Calculated properties

With GGA-PBE, we obtain for Bi2 K2 Li1 Na3 (#224) a volume of 30.1 Å³/atom.
Calculations on Ca2BCN (Cm) with r2SCAN+rVV10 yield a volume of 14.2 Å³/atom.
Calculations on Ag1 Br3 Cs1 (#221) with r²SCAN yield a volume of 31.8 Å³/atom.
Calculations on S3 Sc1 Th1 (#63) with r²SCAN yield a volume of 21.5 Å³/atom.
With r2SCAN+D4, we obtain for Br6 Cd1 Th1 (#163) a volume of 34.8 Å³/atom.
Experimentally, CoCrO4 (Cmcm) has a volume of 11.92 Å³/atom (diffraction). Calculations on cobalt chromate (#82) with GGA-PBE yield a volume of 21.2 Å³/atom.
With rev-vdW-DF2, we obtain for Mg1 P2 Sn2 (#166) a volume of 22.8 Å³/atom.
With r2SCAN+U, we obtain for Cs3 Ni1 O6 (#1) a volume of 23.1 Å³/atom.
Experiment gives RbAlO2 (Fd-3m) a volume of 15.47 Å³/atom (diffraction). Calculations on rubidium aluminate (#227) with r²SCAN yield a volume of 16.1 Å³/atom.
With r²SCAN, we obtain for Fe1 P3 V2 (#167) a volume of 13.7 Å³/atom.
Calculations on Ce1 Co9 Si4 (#140) with GGA-PBEsol yield a volume of 11.7 Å³/atom.
Calculations on LiCa2P (P63/mmc) with r²SCAN yield a volume of 26.2 Å³/atom.
Calculations on H4 La1 Y2 (#166) with r²SCAN yield a volume of 15.8 Å³/atom.
In experiments on PtS (P42/mmc), the volume is 18.36 Å³/atom (diffraction). With r2SCAN+rVV10, we obtain for PtS (P42/m) a volume of 17.0 Å³/atom.
Calculations on Cr1 S3 Sc1 (#148) with r²SCAN yield a volume of 19.1 Å³/atom.
Calculations on B2 Ca5 Ir9 Sb2 (#187) with r²SCAN yield a volume of 17.1 Å³/atom.